DFT-r2SCAN predicts that a Tl-for-Ge substitution in As$_{4}$Cd$_{2}$Ge (Pnma) (1/4 substitution) (remark: doubtful: the k-points may have missed a band edge, or a crossing of bands) has a theoretical widest gap near the Fermi level of 0.489 eV.
DFT-PBEsol predicts that a Cl-for-O substitution (site 2 of 5) in HfLuO$_{5}$Sc (Cmc2$_{1}$) (1/20 substitution) has a theoretical widest gap near the Fermi level of 2.338 eV and a theoretical gap between filled and empty levels of 0.573 eV.
DD-RSH-CAM gives neutral antisite Si on the Ge sublattice (site 8 of 9) in Ge$_{9}$Si$_{5}$ (Cm) (calculated in a cell of 42 atoms) a theoretical widest gap near the Fermi level of 0.921 eV and a theoretical gap between filled and empty levels of 0.921 eV.
DFT-HSE06 gives a Co-for-Fe substitution in FeO$_{3}$Rb$_{3}$ (C2/m) (1/6 substitution) a theoretical widest gap near the Fermi level of 3.349 eV, a theoretical gap between filled and empty levels of 3.349 eV, a net spin moment of the cell of 1 μB and a largest spin moment on one atom of 3.876 μB.
DFT-HSE06 predicts that the neutral O vacancy (site 2 of 4) in Ge$_{2}$LaO$_{7}$Sc (C2) (calculated in a cell of 33 atoms) has a theoretical widest gap near the Fermi level of 4.399 eV and a theoretical gap between filled and empty levels of 4.399 eV.
vdW-DF2 predicts that a neutral H interstitial in Ba2CoGe2O7 (P-421m) (24-atom cell) has a theoretical widest gap near the Fermi level of 0.782 eV and a theoretical gap between filled and empty levels of 0.782 eV.
HISS gives Lu substituting for Ba in BaZnP2O7 (P-1) (1 in 4) a theoretical widest gap near the Fermi level of 4.191 eV, a theoretical gap between filled and empty levels of 2.174 eV, a net spin moment of the cell of 1 μB and a largest spin moment on one atom of 0.105 μB.
As measured, undoped Al2O3 (phase not stated) has a band gap of 8.8 eV (direct). B1WC predicts that a Ce-for-Al substitution in Rh2O3(II)-type alumina (1/16 substitution) has a theoretical widest gap near the Fermi level of 3.971 eV, a theoretical gap between filled and empty levels of 2.280 eV, a net spin moment of the cell of 1 μB and a largest spin moment on one atom of 0.964 μB.
sX-LDA predicts that a Te-for-I substitution (6-fold site) in AgHgIS (Pmma) (1/8 substitution) has a theoretical widest gap near the Fermi level of 1.234 eV, a theoretical gap between filled and empty levels of 0.189 eV, a net spin moment of the cell of 1 μB and a largest spin moment on one atom of 0.512 μB.
Experiment gives undoped BaCu3InS4 (Ama2) a band gap of 2.02 eV (UV-vis diffuse reflectance). DFT-r2SCAN predicts that an Al-for-In substitution in BaCu$_{3}$InS$_{4}$ (Ama2) (1/4 substitution) has a theoretical widest gap near the Fermi level of 1.286 eV and a theoretical gap between filled and empty levels of 1.286 eV.
HLE17 gives a Te-for-As substitution in AsCu$_{2}$K$_{4}$Sb (Amm2) (1/4 substitution) a theoretical widest gap near the Fermi level of 1.187 eV and a theoretical gap between filled and empty levels of 0.000 eV.
In experiments on undoped SiC (4H polytype, P63mc), the band gap is 3.26 eV. GW (G0W0 from r²SCAN) gives a Sn-for-C substitution (site 2 of 2) in 4H-silicon carbide (1/36 substitution) a theoretical widest gap near the Fermi level of 1.764 eV and a theoretical gap between filled and empty levels of 1.764 eV.
AM05 gives a Sb-for-P substitution (site 6 of 6) in AsGa$_{3}$In$_{4}$P$_{6}$ (Imm2) (1/12 substitution) a theoretical widest gap near the Fermi level of 0.435 eV and a theoretical gap between filled and empty levels of 0.435 eV.
DD-RSH-CAM predicts that the neutral Cr vacancy (site 2 of 2) in Ba$_{3}$Cr$_{2}$S$_{6}$ (R$\bar{3}$c) (calculated in a cell of 44 atoms) (remark: not the ground state) has a theoretical widest gap near the Fermi level of 1.771 eV, a net spin moment of the cell of 18 μB and a largest spin moment on one atom of 3.217 μB.
DFT-HSE06 gives the neutral Fr vacancy in BrClFrH (Pm) (calculated in a cell of 32 atoms) a theoretical widest gap near the Fermi level of 5.233 eV, a net spin moment of the cell of 1 μB and a largest spin moment on one atom of 0.112 μB.
TM gives Al$_{5}$In$_{3}$P$_{8}$ (R3m) a theoretical widest gap near the Fermi level of 1.228 eV and a theoretical gap between filled and empty levels of 1.228 eV.
DD-RSH-CAM gives a Ru-for-Fe substitution in FFeO$_{3}$Sr$_{2}$ (I4mm) (1/4 substitution) (remark: doubtful) a theoretical widest gap near the Fermi level of 2.654 eV, a theoretical gap between filled and empty levels of 2.654 eV, a net spin moment of the cell of 6 μB and a largest spin moment on one atom of 4.300 μB.
AM05 predicts that an Au-for-Mg substitution in Ag$_{2}$GeMgO$_{4}$ (I$\bar{4}$) (1/4 substitution) (remark: doubtful: the moment doesn't fit the electron count, so bands are partly filled on this k-mesh) has a theoretical widest gap near the Fermi level of 0.492 eV and a theoretical gap between filled and empty levels of 0.000 eV.
HSE12 gives a neutral As-on-P antisite (site 2 of 6) in In2Ga2P3As (Pm) (32-atom cell) a theoretical widest gap near the Fermi level of 1.537 eV and a theoretical gap between filled and empty levels of 1.537 eV.
r²SCAN50 predicts that Pb2CdS3 (Immm) has a theoretical widest gap near the Fermi level of 3.232 eV and a theoretical gap between filled and empty levels of 3.232 eV.
In the lab, CdS (wurtzite, zincblende) shows a band gap of 2.42 eV (300 K, direct). GW (G0W0 from HSE06) predicts that NaCl-type cadmium sulfide (remark: doubtful) has a theoretical widest gap near the Fermi level of 1.236 eV and a theoretical gap between filled and empty levels of 1.236 eV.
DD-RSH-CAM+SOC predicts that HfO$_{8}$P$_{2}$Sr (C2/m) has a theoretical widest gap near the Fermi level of 9.203 eV and a theoretical gap between filled and empty levels of 9.203 eV.
vdW-DF-cx predicts that a Hg-for-Cu substitution in AgCuNa$_{4}$P$_{2}$ (C2/m) (1/4 substitution) has a theoretical widest gap near the Fermi level of 0.486 eV and a theoretical gap between filled and empty levels of 0.000 eV.
DFT-HSE06 gives Ga substituting for Al in Al2MnWO8 (Cmmm) (1 in 4) a theoretical widest gap near the Fermi level of 1.934 eV, a theoretical gap between filled and empty levels of 1.934 eV, a net spin moment of the cell of 6 μB and a largest spin moment on one atom of 2.919 μB.